## In$_{6}$PN$_{5}$ (P31m, No. 157), (10$\bar{1}$0) slab, thickness t = 16.4 Å
HSE06 hybrid DFT results
calculated band gap: 1.01 eV

## SnPtS$_{4}$ (P2/m, No. 10)
DFT-LDA results
calculated band gap: 0.57 eV

## SiGe$_{3}$H, freestanding sheet, outermost H replaced by F
HSE06 hybrid DFT results
calculated band gap: 0.93 eV

## SiO2, (0001) film, about 7 Å thick, with Se for the outermost O
GLLB-SC results
calculated band gap: 4.75 eV

## Ni$_{2}$MnGa, slab cut parallel to the (100) plane, approximately 8 Å in thickness, {110}-oriented with respect to the parent tetragonal axes
r2SCAN meta-GGA results
calculated band gap: 0.00 eV

## Cu$_{3}$In$_{2}$AlO$_{6}$ (C2/m, No. 12), (010) slab, thickness t = 9.6 Å
DFT (PBE) results
calculated band gap: 0.30 eV

## CaMnO3 (Pnma)
DFT-LDA results
remark: not the ground state
calculated band gap: 0.42 eV
measured: band gap 1.55 eV (onset of optical conductivity)

## TiSnS$_{4}$, slab cut parallel to the (110) plane, around 8 Å in thickness, indices relative to the ordered structure's axes, outermost S exchanged for Te
HSE06 hybrid DFT results
calculated band gap: 0.75 eV